[DFT (LDA)] GeSi5C5Sn (space group #146): calculated widest gap near the Fermi level = 1.583 eV, calculated gap between filled and empty levels = 1.583 eV
[DFT (PBE)] silica (SiO2) (space group #1): calculated widest gap near the Fermi level = 5.649 eV, calculated gap between filled and empty levels = 5.649 eV; vs lab value: SiO2 (quartz, P3121): band gap = 9.0 eV (approximate)
[SCAN] Al3PAs2 (space group #44): calculated widest gap near the Fermi level = 1.743 eV, calculated gap between filled and empty levels = 1.743 eV
[PBE0] Sn3S5Se (space group #156), As atom occupying a S lattice site (site 5 of 5), 1 in 20: calculated widest gap near the Fermi level = 0.846 eV, calculated gap between filled and empty levels = 0.000 eV, net spin moment of the cell = 1 μB, largest spin moment on one atom = 0.273 μB
[DFT (PBE)] molybdenum disulphide (MoS2), neutral vacancy on the S sublattice in a sheet, 36-atom cell: calculated widest gap near the Fermi level = 1.073 eV, calculated gap between filled and empty levels = 1.073 eV
[HSE06@PBE] Ge3Si3N8 (space group #6): calculated widest gap near the Fermi level = 4.466 eV, calculated gap between filled and empty levels = 4.466 eV
[hybrid DFT (HSE06)] Ge2Si (space group Imma), neutral Ge-on-Si antisite, 30-atom cell: calculated widest gap near the Fermi level = 1.004 eV, calculated gap between filled and empty levels = 1.004 eV
[PW91] ScAlN2 (scandium aluminum nitride) (space group #166), Si atom occupying an Al lattice site, 1 in 7: calculated widest gap near the Fermi level = 0.798 eV, calculated gap between filled and empty levels = 0.000 eV
[HSE06@PBE] GeSi13 (space group Cm), neutral Ge-on-Si antisite (site 1 of 13), 42-atom cell: calculated widest gap near the Fermi level = 1.131 eV, calculated gap between filled and empty levels = 1.131 eV
[HSE06@PBE] Hf5S9Se (space group #156): calculated widest gap near the Fermi level = 1.221 eV, calculated gap between filled and empty levels = 1.221 eV
[HSE06@PBE] Ge2SiN4 (space group #122), neutral vacancy on the Si sublattice, 28-atom cell: calculated widest gap near the Fermi level = 1.545 eV, calculated gap between filled and empty levels = 1.331 eV, net spin moment of the cell = 4 μB, largest spin moment on one atom = 0.266 μB
[DFT (LDA)] Sc5Al3N8 (space group P-6m2), neutral Al-on-Sc antisite (site 3 of 3), 48-atom cell: calculated widest gap near the Fermi level = 1.280 eV, calculated gap between filled and empty levels = 1.280 eV
[HSE06@PBE] MgZnTe2 (space group R3m), neutral Te-on-Zn antisite (site 2 of 2), 32-atom cell: calculated widest gap near the Fermi level = 1.112 eV, calculated gap between filled and empty levels = 1.112 eV
[HSE06@PBE] gallium nitride (GaN), neutral vacancy on the Ga sublattice, 36-atom cell: calculated widest gap near the Fermi level = 1.400 eV, calculated gap between filled and empty levels = 0.478 eV, net spin moment of the cell = 2.999 μB, largest spin moment on one atom = 0.233 μB; vs lab value: undoped GaN (wurtzite, P63mc): band gap = 3.44 eV (300 K)
[HSE06@PBE] Y2TaNbO8 (yttrium tantalum niobium oxide) (space group #5), neutral vacancy on the O sublattice (site 2 of 4), 24-atom cell: calculated widest gap near the Fermi level = 3.329 eV, calculated gap between filled and empty levels = 1.969 eV
[DFT (PBEsol)] InGa5Sc2N8 (indium gallium scandium nitride) (space group #111), neutral N interstitial, 32-atom cell: calculated widest gap near the Fermi level = 0.615 eV, calculated gap between filled and empty levels = 0.615 eV
[DFT (PBE)] Al2In2P3As (space group #38), neutral vacancy on the Al sublattice (next to 2 As and 2 P), 32-atom cell: calculated widest gap near the Fermi level = 0.970 eV, calculated gap between filled and empty levels = 0.000 eV
[HSE06@PBE] Na2WO4 (space group Fd-3m): calculated widest gap near the Fermi level = 6.488 eV, calculated gap between filled and empty levels = 6.488 eV
[DFT (r2SCAN)] Sn3SiO8 (space group #65), Cl atom occupying an O lattice site (next to 1 Si and 2 Sn), 1 in 16: calculated widest gap near the Fermi level = 1.315 eV, calculated gap between filled and empty levels = 0.000 eV
[HSE03] SrTiO3 (space group P4/mmm), N substituting for O (site 2 of 2), under +1% of biaxial strain in the (001) plane, 16.7% N: calculated widest gap near the Fermi level = 0.800 eV, calculated gap between filled and empty levels = 0.000 eV, net spin moment of the cell = 0.999 μB, largest spin moment on one atom = 0.575 μB; vs lab value: undoped SrTiO3 (perovskite): band gap = 3.2 eV (approximate value)
[HSE06@PBE] GeSiN2O (space group P21), neutral Si vacancy, 30-atom cell: calculated widest gap near the Fermi level = 2.687 eV, calculated gap between filled and empty levels = 1.409 eV, net spin moment of the cell = 4 μB, largest spin moment on one atom = 0.420 μB
[GFN1-xTB (tight binding)] Mo4SSe7 (space group #156), W atom occupying a Mo lattice site (site 2 of 4), 1 in 12 (remark: doubtful: it relaxed to a cell whose proportions differ from the given one's by over 8%): calculated widest gap near the Fermi level = 0.557 eV, calculated gap between filled and empty levels = 0.557 eV
[DFT (PBEsol)] w-boron arsenide, neutral H interstitial, 36-atom cell: calculated widest gap near the Fermi level = 0.746 eV, calculated gap between filled and empty levels = 0.000 eV; vs lab value: undoped BAs (cubic (zinc blende), F-43m): band gap = 1.82 eV (single crystal, 300 K, UV-visible absorption)
[DFT (r2SCAN)] WZ indium phosphide, Cd atom occupying an In lattice site, 1 in 18: calculated widest gap near the Fermi level = 1.078 eV, calculated gap between filled and empty levels = 0.000 eV; vs lab value: InP (P63mc): band gap = 1.42 eV (nanostructure, 300 K, photoluminescence)
[B3LYP] Cu2InGaO4 (copper indium gallium oxide) (space group #164), neutral vacancy on the O sublattice (next to 1 Cu and 3 Ga), 32-atom cell: calculated widest gap near the Fermi level = 2.302 eV, calculated gap between filled and empty levels = 2.302 eV
[hybrid DFT (HSE06)] 1T-titanium disulfide, under +1% of biaxial strain in the (0001) plane: calculated widest gap near the Fermi level = 0.575 eV, calculated gap between filled and empty levels = 0.575 eV; vs lab value: unstrained TiS2 (C6, P-3m1): optical gap = 0.7 eV (298 K, Ti1+xS2, x near 0)
[DFT (r2SCAN)] In3GaAl2N6 (indium gallium aluminum nitride) (space group #1), C atom occupying a N lattice site (site 2 of 6), 1 in 12: calculated widest gap near the Fermi level = 0.845 eV, calculated gap between filled and empty levels = 0.000 eV
[optB88-vdW] MoWTe4 (molybdenum tungsten telluride) (space group #2), neutral vacancy on the Te sublattice (site 3 of 4), 24-atom cell: calculated widest gap near the Fermi level = 0.337 eV, calculated gap between filled and empty levels = 0.337 eV
[DFT (PBEsol)] In2Al3As5 (indium aluminum arsenide) (space group #5), Pb atom occupying an Al lattice site (site 1 of 2), 1 in 9: calculated widest gap near the Fermi level = 0.278 eV, calculated gap between filled and empty levels = 0.000 eV
[DFT (LDA)] beta-silicon nitride (space group #176), C atom occupying a N lattice site (site 1 of 2), 1 in 16: calculated widest gap near the Fermi level = 3.121 eV, calculated gap between filled and empty levels = 0.000 eV; vs lab value: undoped Si3N4 (amorphous): band gap = 5.0 eV (approximate value)
[DFT (PBE)] InPS4 (space group #82), Ge atom occupying a P lattice site, 1 in 5: calculated widest gap near the Fermi level = 2.371 eV, calculated gap between filled and empty levels = 0.000 eV; vs lab value: undoped InPS4 (I-4): band gap = 3.44 eV
[DFT (r2SCAN)] MnS (space group R-3m), neutral Mn vacancy, 28-atom cell (remark: doubtful: the moment doesn't fit the electron count, so bands are partly filled on this k-mesh): calculated widest gap near the Fermi level = 1.406 eV, calculated gap between filled and empty levels = 0.000 eV